Calculated properties

Within DFT-PBE, gamma-TaNO (+2.25% [001]/[010] shear strain) is found to have an E_strain of 1.308 meV atom⁻¹ and a stress in shear of 1.352 GPa.
Within HSE06+D3(BJ)-ATM, AlCuO2 in P63/mmc (on the lattice of ScCuO2) is found to have a theoretical Eg^dir of 3.554 eV.
Within DFT-PBE, orthorhombic Ag2SnSi in No. 31 (remark: doubtful: it includes the strain energy of another functional's geometry) is found to have a ΔEf of 0.21 eV atom⁻¹.
cubic Nb4AlTe8 in No. 216 was studied in DFT-PBEsol, where its cell length a equals 11.06 Å, its ρ equals 6.959 g cm⁻³, its avg. NN distance rNN equals 2.674 Å, its minimum distance from Te to its nearest neighbors equals 2.626 Å and its maximum distance from Te to its first-shell neighbors equals 2.965 Å.
Within DFT-PBEsol, a sheet of TaRhSe4 is found to have a workfunction of 4.98 eV.
hexagonal TaWCN in No. 174 was studied in SCAN, where its mean density of states in a window of roughly ±0.4 eV centred on EF equals 0.148 states/eV per atom.
A sheet of W2Se3S (uniaxially strained by +3% along a shortest lattice vector) was studied in HSE06@PBE, where its theoretical band-gap energy equals 1.92 eV.
Within HSE06@PBE, triclinic CdHgZn2S4 in No. 1 (P1 atomic arrangement with 58% mixed pairs) is found to have a theoretical band-gap energy of 2.03 eV.
Within SevenNet-0 (machine-learned potential), In2AlGaSe6 in P-6m2 is found to have a softest optical mode frequency at q = 0 (negative if unstable) of -76.99 cm-1.
A sheet of HfNbS4 (in-plane εxx = εyy = -2%) was studied in DFT-PBE, where its workfunction equals 5.43 eV.
V3Fe2Si in Fd-3m was studied in DFT-PBE, where its ΔEf equals -0.31 eV atom⁻¹.
A sheet of CdCl2 was studied in DFT-HSE06, where its electron affinity equals 3.59 eV.
2H-SiC (+2.25% [1-100]/[0001] shear strain) was studied in GFN1-xTB (tight binding), where its orientationally averaged effective hole mass (harmonic average) equals 1.046 mₑ, its E_strain equals 1.919 meV atom⁻¹ and its stress in shear equals 2.415 GPa. Experimentally, unstrained SiC (α, P63mc) has a hole mass of 1 m_e (weighted average).
GeSi3O8 in C2 was studied in DFT-PBE, where its theoretical Eg^dir equals 4.651 eV.
Within DFT-PBEsol, monoclinic WMoS4 in No. 6 (remark: doubtful: it includes the strain energy of another functional's geometry) is found to have a ΔEf of -0.92 eV atom⁻¹.
Within HSE06@PBE, cubic Cs3Sb (-1% [110] uniaxial strain) is found to have a theoretical Eg^dir of 1.558 eV. Experiment gives unstrained Cs3Sb (alloy, Fd-3m) a band gap of 1.6 eV (300 K).
wurtzite LiI was studied in HSE06@PBE, where its theoretical Eg^dir equals 5.355 eV. Experimentally, LiI (P63mc) has an optical gap of 6.12 eV (film, exciton spectrum).
hexagonal WSSe in No. 187 was studied in r2SCAN+rVV10, where its theoretical Eg^dir equals 1.093 eV. Measurements on WSSe (alloy, P63/mmc) find an optical gap of 1.77 eV (1 layer, micro-photoluminescence peak).
SrMg2As2 in P-3m1 was studied in PET-OMAD-S (machine-learned potential), where its ΔEf equals -0.96 eV atom⁻¹.
Within DFT-PBEsol, rhombohedral PtCu2Al in No. 166 (lattice fixed to that of NiCu2Al) is found to have an avg. NN distance rNN of 2.491 Å and a mean Pt-site bond distance (CN = 12) of 2.602 Å.
Within DFT-PBE, rhombohedral YGa2AlN4 in No. 160 is found to have a theoretical Eg^dir of 1.460 eV.
Within PET-MAD-S 1.6 (machine-learned potential), InGaAsSb in Pmm2 (+2.4% biaxial strain in the (001) plane, other dimensions held) is found to have a softest optical mode frequency at q = 0 (negative if unstable) of 60.18 cm-1.
bridgmanite (MgSiO3) was studied in DFT (LDA), where its orientationally averaged effective hole mass (harmonic average) equals 1.413 mₑ.
Within PET-OMat-S (machine-learned potential), cubic ZrNbF6 in No. 225 ((001) plane strained biaxially by +1.5%) is found to have an E_strain of 4.981 meV atom⁻¹ and a mean in-plane stress (negative in compression) of 2.708 GPa.